formula  space group  case  functional  remark  result  measured
SrTiH4 (strontium titanium hydride)  R-3m  -  r²SCAN  -  single-crystal elastic constant C33 175.6 GPa; single-crystal elastic constant C44 51.89 GPa; VRH Poisson's ratio 0.266; polycrystalline longitudinal elastic wave velocity vl 5.866 km s⁻¹; polycrystalline transverse sound velocity 3.313 km s⁻¹; Debye temperature from elastic wave velocities 498.0 K  -
intermetallic NbMoRu2Co4  Cmmm  -  r²SCAN  -  average DOS within approximately ±0.2 eV of the Fermi level 0.825 states/eV per atom  -
WCrO6 (tungsten chromium oxide)  P4/nmm  -  LDA  -  average DOS within approximately ±0.4 eV of the Fermi level 0.128 states/eV per atom  -
C18H10F2N2O4  P-1  pressure: 3 GPa  r²SCAN+rVV10  -  average volume per atom 8.7 Å3/atom  C18H10F2N2O4 (P-1) at ambient pressure: volume 10.92 Å³/atom (293 K, diffraction)
L12 PtFe3  Pm-3m  -  PBEsol  -  mass density 12.15 g/cm3; ⟨dNN⟩ 2.597 angstrom; lattice constant a 3.673 angstrom; average distance from the Pt site to its 8 nearest neighbors 2.597 angstrom  a = 3.76 Å (cP4)
intermetallic Ru6Al4CuNi  P3m1  in the unit cell of Ru6Co4CuNi  HSE06  -  theoretical energy band gap 0.00 eV  -
C4H5N2O3P  P21/c  -  HSE06+D3(BJ)  -  theoretical direct gap Eg,dir 4.219 eV  -
RbAgSiCl6  P312  -  r²SCAN  -  theoretical direct gap Eg,dir 3.138 eV  -
LaYAl2O6  P4/mmm  -  r²SCAN+rVV10  -  theoretical direct gap Eg,dir 4.053 eV  -
Fe2BiNbO6 (iron bismuth niobium oxide)  R3  -  HLE17  -  electron effective mass m* 2.87 m₀  -
PtNbSSe3  P3m1  -  r²SCAN  -  theoretical energy band gap 0.00 eV  -
Al4TaC5 (aluminum tantalum carbide)  I4/m  -  PET-OMat-S (machine-learned potential)  -  average volume per atom 10.1 Å3/atom  -
Y3Cd4Al2  C2/m  -  MS0  -  average DOS within approximately ±0.2 eV of the Fermi level 0.626 states/eV per atom  -
ScAgTiSe4  Imma  -  HSE06  -  theoretical energy band gap 0.36 eV  -
SrO6Br2  C2/c  in the unit cell of BaO6Br2  r²SCAN  doubtful: two programs disagree under PBEsol  electron effective mass m* 1.46 m₀  -
LuAgSe2 (lutetium silver selenide)  P-421m  -  r²SCAN  -  bulk modulus B 66 GPa  -
intermetallic Mn3Ni5  Cmmm  -  PET-OMat-S (machine-learned potential)  -  bulk modulus B 163 GPa  -
Al7P2As3Sb2  Cm  -  r²SCAN  -  formation enthalpy -0.52 eV per atom  -
TiZrSe2H2Br2  R3m  -  HSE06+D3  -  lattice constant a 3.477 angstrom; cell parameter along the c axis 41.20 angstrom; mass density 5.298 g/cm3; ⟨dNN⟩ 2.336 angstrom; shortest Se–neighbor distance in the first coordination shell 2.582 angstrom; maximum first-shell Se–neighbour separation r_max 2.712 angstrom  -
intermetallic NpAl3  Pm-3m  -  PBEsol  -  net magnetization 0.00 Bohr magnetons per atom  -
Sc2O3 (scandium oxide)  C2/m  applied [001]–[010] shear of +2.4%  SOGGA11  -  theoretical direct gap Eg,dir 4.107 eV  unstrained Sc2O3 (Ia-3): band gap 6.0 eV (approximate)
wurtzstannite ZnCu2GeS4  -  +0.8% uniaxial deformation along [010]  r²SCAN  -  electron effective mass m* 0.19 m₀  -
LaMnSiN  P4/nmm  -  LDA  -  single-crystal elastic constant C13 107.7 GPa; single-crystal elastic constant C33 312.0 GPa; single-crystal elastic constant C44 68.85 GPa; highest spin magnetic moment among all atomic sites 1.278 μB; MAE per atom (> 0 for easy axis) 0.018 meV per atom; magnetocrystalline anisotropy energy per unit volume (positive values favor an easy axis) 0.189 MJ/m³  -
intermetallic Nb2NiAl3  R-3m  -  r²SCAN  -  bulk modulus B 170 GPa  -